Simulation summary

In6GaAlN8 (space group P3m1) (-4.5% uniaxial strain along [0001]) was studied in DFT-PBEsol, where its length of lattice vector a equals 6.956 Å, its lattice constant c equals 5.318 Å, its ρ equals 6.689 g/cc, its average nearest-neighbor distance equals 1.991 Å, its shortest In nearest-neighbour distance equals 2.110 Å and its longest In bond length in the first coordination shell equals 2.165 Å.

Within PBE+D3(BJ), bayerite H3AlO3 (space group P21/c) is found to have a shortest O nearest-neighbour distance of 0.980 Å and a longest O bond length in the first coordination shell of 0.988 Å.

ZrMn6Al3As3 (space group P-6m2) was studied in PET-OMat-S (machine-learned potential), where its elastic constant C44 equals 82.17 GPa, its Hill-averaged Poisson ratio equals 0.219, its polycrystalline P-wave velocity equals 6.349 km s⁻¹, its transverse wave speed cT in a polycrystalline solid equals 3.807 km s⁻¹ and its elastic-constant Debye temperature TD equals 517.5 K.

When Ag (P63/mmc) is measured, the volume is 18.04 Å³/atom (diffraction). 4H-silver (space group P63/mmc) was studied in WC, where its volume per atom equals 16.9 Å³/atom.

Within Stillinger-Weber (force field), zinc-blende ZnSe (space group F-43m) (-4.5% biaxial strain in the (001) plane, other dimensions held) is found to have an energy difference ΔE with respect to the unstrained lattice of 48.72 meV atom⁻¹ and a mean biaxial stress (tension positive) of -9.497 GPa.

In2GaB2Sb5 (space group Imm2) was studied in DFT-PBE, where its volume per atom equals 26.9 Å³/atom.

In experiments on HfCl3 (phase not stated), the formation enthalpy is -195 kcal/mol (298 K). HfCl3 (space group C2/m) was studied in PET-OMAD-S (machine-learned potential) (remark: doubtful: it includes the strain energy of another functional's geometry), where its ΔEf equals -1.71 eV per atom.

Within DFT-PBEsol, a sheet of SnPtSe2S2 (+1.5% biaxial strain in its plane) is found to have an average nearest-neighbor distance of 2.474 Å, a thickness d from the bottommost to the topmost atom of 3.058 Å, a shortest Pt nearest-neighbour distance of 2.408 Å and a longest Pt bond length in the first coordination shell of 2.517 Å.